DFT results

| compound | space group | system | theory | remark | result | expt. |
|---|---|---|---|---|---|---|
| zinc-blende Si₀.₅Ge₀.₅ | - | - | PBEsol | - | mass density 3.940 g/cm^3; mean NN distance 2.398 Å; length of lattice vector a 5.537 Å; shortest distance between silicon and a neighbouring atom 2.398 Å | - |
| orthorhombic SrCaCo₂O₅ | Pmmm | - | PBEsol | - | length of lattice vector a 3.582 Å; b-axis length 5.367 Å; c-axis length 5.393 Å; mass density 5.215 g/cm^3; mean NN distance 1.983 Å; minimum first-shell coordination distance d_min of O 1.791 Å | - |
| Co5Cu | P-3m1 | +1.6% biaxial strain in the (0001) plane | PBE | - | theoretical band-gap energy 0.00 eV | - |
| 3R-GaSe | - | +0.75% equibiaxial strain in (0001) | rVV10 | without LO-TO splitting | maximum zone-center phonon frequency (no LO-TO splitting) 284 cm-1 | unstrained GaSe (γ, R3m): highest zone-centre phonon = 307.4 cm⁻¹ (single crystal, 298 K, A1 mode, Raman scattering) |
| Sc₂Ge₂S₅ | - | 2D sheet | WC | - | VBM depth below vacuum 6.08 eV | - |
| double perovskite Ba₂NiMoO₆ | - | - | PBE | - | length of lattice vector a 8.117 Å; mass density 6.524 g/cm^3; mean NN distance 2.145 Å | a = 8.049 Å (diffraction) |
| orthorhombic LiF₂ | Cmce | - | SevenNet-l3i5 (machine-learned potential) | doubtful: it includes the strain energy of another functional's geometry | enthalpy of formation -1.84 eV atom⁻¹ | - |
| monoclinic GdGaO₃ | C2/m | - | r²SCAN | doubtful: it includes the strain energy of another functional's geometry | enthalpy of formation -2.88 eV atom⁻¹ | - |
| GeSi2 | Imm2 | at 1 GPa | GW (G0W0 from PBE) | - | theoretical band-gap energy 0.98 eV | - |
| trigonal ZrSnSSe₃ | P3m1 | +1% equibiaxial strain in (0001) | PBE+D3(BJ) | - | ε_⊥ (normal to the (0001) plane) -0.597 % | - |
| trigonal LiBaLaHf₃O₉ | P3m1 | - | PBE | - | volume per atom 14.3 Å^3/atom | - |
| rhodochrosite (MnCO₃) | - | - | r²SCAN | - | largest local magnetic moment (spin contribution) 4.563 μ_B | ordered moment = 5 μB (calcite, for Mn) |
| hexagonal TaP | P6̄m2 | -2.25% equibiaxial strain in (112̄0) | PBEsol | - | volume per atom 15.2 Å^3/atom | - |
| trigonal Ba₂MnSnO₆ | P3̄m1 | -0.5% uniaxial strain parallel to [0001] | PBE | - | volume per atom 15.8 Å^3/atom | - |
| orthorhombic SnSi₅Ge₆ | Pmm2 | +1.5% uniaxial strain parallel to [010] | GLLB-SC | - | theoretical minimum direct band gap 0.377 eV | - |
| orthorhombic Pd₂Ge | Pnma | - | PET-OMat-S (machine-learned potential) | doubtful: it relaxed to a cell whose proportions differ from the given one's by over 8% | enthalpy of formation -0.52 eV atom⁻¹ | - |
| tetragonal CdCoO₃ | P4/mmm | external pressure of 2 GPa | PBEsol | - | length of lattice vector a 3.599 Å; c-axis length 3.907 Å; mass density 7.196 g/cm^3; mean NN distance 1.980 Å; minimum first-shell coordination distance d_min of Co 1.800 Å; distance from cobalt to the furthest atom in its first coordination sphere 1.953 Å | - |
| cubic SbTe | Fm3̄m | initial structure: rock salt | PBE+D3(BJ) | - | K_0 58 GPa | - |
| MoP | P-6m2 | - | MS2 | - | mean density of states in a window of roughly ±0.2 eV centred on E_F 0.382 states/eV per atom; mean Fermi velocity ⟨v_F⟩ 6.240 10⁵ m/s | - |
| tetragonal ordered Mg₀.₅Zn₀.₅O | P4/mmm | - | PBE | - | volume per atom 9.9 Å^3/atom | - |
| rhombohedral Pd₃Au₃Sn₂ | R3̄m | constrained to the Co₃Au₃Sn₂ lattice | r²SCAN | - | mean density of states in a window of roughly ±0.2 eV centred on E_F 0.323 states/eV per atom | - |
| cubic RuRhNiAl | F4̄3m | - | PBE | doubtful | enthalpy of formation -0.31 eV atom⁻¹ | - |
| CsCl-type ScAl | - | -1.5% equibiaxial strain in (001) | PW91 | - | mean density of states in a window of roughly ±0.2 eV centred on E_F 0.407 states/eV per atom; mean Fermi velocity ⟨v_F⟩ 4.385 10⁵ m/s | - |
| orthorhombic Sc₂PI | Fmmm | external pressure of 3 GPa | r²SCAN | - | mean density of states in a window of roughly ±0.2 eV centred on E_F 0.529 states/eV per atom | - |